Simulation summary

compound; symmetry; case; theory; remark; result; experiment
TiPt8; I4/mmm, tetragonal; under uniaxial strain of +0.5% in the [001] direction; PET-OMat-S (machine-learned potential); -; volume 15.5 Å³/atom; unstrained TiPt8 (I4/mmm): volume = 14.96 Å³/atom (diffraction)
SiC2N4; Pn-3m, cubic; (111) biaxial strain, ε = +3.6%; HSE; doubtful: two programs disagree under PBEsol; energy relative to the unstrained cell 5.334 meV/atom; -